Calculated properties

With HSE06, we obtain for Rh_Cu in delafossite ScCuO₂ (R3̄m, #166) (1/13 substitution) (remark: doubtful) a calculated widest gap near the Fermi level of 1.657 eV, a calculated gap between filled and empty levels of 1.383 eV, a net spin moment of the cell of 0.000 μB and a largest spin moment on one atom of 0.000 μB. Experimentally, undoped ScCuO2 (3-layer polytype, R-3m) has an optical gap of 3.88 eV (powder, UV-vis absorption spectra).

Calculations on the (110) surface of KTlCl₂ (Fm3̄m, #225) (slab thickness = 5.3 Å) with HSE06 yield a mean distance to the nearest neighbour of 3.115 Å, a distance between the film's outermost nuclei of 2.627 Å and a shortest distance between two atoms of 3.072 Å.

With r2SCAN, we obtain for the (11-20) surface of Cr2InCl6 (P-31m) (9.3 Å film) an ionization potential of 5.7 eV.

With LDA, we obtain for a slab model of the (112̄0) surface of ScAuIn (around 9 Å in thickness) a density of states within about 0.2 eV of the Fermi level of 1.070 states/eV per atom.